First-principles data

Compound	Symmetry	System	Functional	Remark	Result	experiment
monoclinic Ge3Hf3N8	Pm	-	HSE06@PBE	-	calculated band-gap energy 2.35 eV	-
trigonal Al3PAsSb	P3m1	-	PBE0	-	calculated direct gap Eg,dir 1.937 eV	-
tetragonal tungsten disilicide	I4/mmm	-0.8% biaxial strain in the (001) plane	r²SCAN	-	D(E) averaged from about 0.2 eV below to about 0.2 eV above EF 0.072 states/eV per atom	-
CdMgTe2	P3m1	at 1.5 GPa	PBEsol	-	orientationally averaged effective hole mass (harmonic average) 0.301 m_e	-
trigonal Sn2GeTe3	P-3m1	+2% uniaxial strain along [0001], other dimensions held	PBEsol	doubtful	E(ε) − E(0) 2.890 meV atom⁻¹	-
pyrite FeS2	Pa-3	-	r²SCAN	-	calculated band-gap energy 0.92 eV	-
trigonal CoAl2	P-3m1	no spin	LDA	-	volume 13.0 Å3/atom	-
hexagonal ordered Si0.5Sn0.5	P63/mmc	-	LDA	-	D(E) averaged from about 0.2 eV below to about 0.2 eV above EF 0.513 states/eV per atom; mean Fermi speed 10.64 10⁵ m/s; energy relative to the I-4m2 phase 40.78 meV atom⁻¹	-
Cs2GeCl6	Fm-3m	-0.75% biaxial strain in the (001) plane	PBE0@PBE	-	calculated band-gap energy 4.23 eV	-
tetragonal HfWO4	P4/mmm	+0.75% uniaxial strain along [001]	PBEsol	-	⟨ε⊥⟩ -0.141 %	-
tetragonal perovskite lead titanate	-	-1.2% uniaxial strain along [100]	PET-OMat-S (machine-learned potential)	-	E(ε) − E(0) 0.777 meV atom⁻¹; stress along the uniaxial loading direction (positive for tension) -1.425 GPa	-
monoclinic Ti2TaNbN4	P2/m	-	PET-MAD-S 1.6 (machine-learned potential)	-	bulk modulus K 265 GPa	-
fcc gold	-	-	r²SCAN	-	volume 17.6 Å3/atom	volume = 16.88 Å³/atom (293 K, diffraction)
hexagonal In2GaAlS6	P-6m2	-	PBE	-	calculated band-gap energy 0.17 eV	-
cubic double perovskite barium iron molybdate	-	-	PBEsol	-	volume 13.0 Å3/atom	volume = 13.13 Å³/atom (diffraction)
orthorhombic lead metastannate	Cmcm	-	HSE06	-	calculated direct gap Eg,dir 3.147 eV	PbSnO3 (Fd-3m): band gap = 2.8 eV (powder, UV-vis diffuse reflectance)
simple cubic germanium	Pm-3m	-	revPBE+SOC	-	D(E) averaged from about 0.2 eV below to about 0.2 eV above EF 0.489 states/eV per atom; mean Fermi speed 13.95 10⁵ m/s	-
ideal β-cristobalite germanium dioxide	-	at 1.5 GPa	rigid-ion Morse (force field)	-	volume 20.5 Å3/atom	GeO2 (P42/mnm) at ambient pressure: volume = 9.21 Å³/atom (diffraction)
monoclinic Cu2CdSnO4	C2/m	-	PBE	-	unit-cell parameter a 11.92 Å; unit-cell parameter b 3.293 Å; unit cell dimension c 5.987 Å; ρ_calc 6.065 g cm⁻³; average nearest-neighbor distance 1.944 Å; ∠(a, c) of the conventional cell 100.5 deg	-
NaBi	P4/mmm	-	PET-OMat-S (machine-learned potential)	-	volume 29.2 Å3/atom	-
monoclinic tellurium	C2/m	-	r²SCAN	-	unit-cell parameter a 7.637 Å; unit-cell parameter b 4.307 Å; unit cell dimension c 5.963 Å; ρ_calc 6.481 g cm⁻³; average nearest-neighbor distance 3.057 Å; ∠(a, c) of the conventional cell 90.94 deg	Te (rhombic): density = 6.24 g/cm³ (293 K)
monoclinic Ge2N2O	C2/m	-	MACE-MPA-0 (machine-learned potential)	-	bulk modulus K 168 GPa	-
tetragonal MgAl2ZrO6	I-42m	at 5 GPa	PBEsol	-	volume 9.2 Å3/atom	-
trigonal CuZn5O6	P3m1	-	SevenNet-l3i5 (machine-learned potential)	without LO-TO splitting	top zone-centre optical mode 511 cm^-1	-